We ran HSE06 on SnC (tin monocarbide) (R3m) (+1.5% (0001) biaxial strain) and found that its theoretical smallest direct gap is 1.278 eV.

We ran PBEsol on PdSeS (P2_1/c) ((010)-plane biaxial strain: -2.4%, cell clamped out of plane) and found that its theoretical smallest direct gap is 0.435 eV. In experiments on unstrained PdSeS (alloy, Pbca), the band gap is 0.65 eV.

When LiBS2 (R3m) is calculated with SCAN, the theoretical smallest direct gap is 1.465 eV.

When In2NP (P-4m2) is calculated with PBEsol, the bulk modulus is 91 GPa.

We ran PBE on Mn6RuPdN2 (P4/mmm) (+1.5% (001) biaxial strain) (remark: doubtful) and found that its strain normal to the (001) plane is -0.822 %.

We ran PBE on hexagonal indium(III) nitride and found that its bulk modulus is 122 GPa. In the lab, InN (P63mc) shows a bulk modulus of 140 GPa (wurtzite, X-ray).

We ran r²SCAN on Si2C3 (R3m) (pressurized to 3 GPa) and found that its density of states within about 0.2 eV of the Fermi level is 0.054 states/eV per atom.

When Ti2CdPb (Pmmm) (-0.75% biaxial strain in the (001) plane) is calculated with PET-OMAD-S (machine-learned potential) (remark: without LO-TO splitting), the highest zone-center phonon frequency is 221 cm⁻¹.

When Ga2AsBi (P3m1) is calculated with PBEsol, the formation energy is -0.07 eV per atom.

We ran LAK on D019 Ti3Ga (P63/mmc) (remark: doubtful) and found that its density of states within about 0.2 eV of the Fermi level is 0.614 states/eV per atom.

When La3Sc (Imm2) is calculated with BLYP, the volume is 36.1 Å³ per atom.

When CsKMoF6 (F-43m) is calculated with LDA, the lattice constant a is 8.462 Å, the density is 4.187 g/cm³ and the mean distance to the nearest neighbour is 2.178 Å.

We ran PET-OMat-S (machine-learned potential) on Rb4NCl (C2/m) (remark: doubtful: it relaxed to a cell whose proportions differ from the given one's by over 8%) and found that its volume is 53.3 Å³ per atom.

We ran LDA on Si7Ge (P-43m) and found that its shear modulus (Hill average) is 60.47 GPa, its Young's modulus (Hill average) is 148.2 GPa, its elastic constant C11 is 150.7 GPa, its elastic constant C12 is 59.70 GPa and its elastic constant C44 is 73.15 GPa.

When PbSi4C5 (R3m) (-1.2% (0001) biaxial strain) is calculated with PBE, the strain normal to the (0001) plane is 0.308 %.

When ZrRuCo5Ge6 (Cmm2) is calculated with PBEsol, the density of states within about 0.4 eV of the Fermi level is 0.752 states/eV per atom.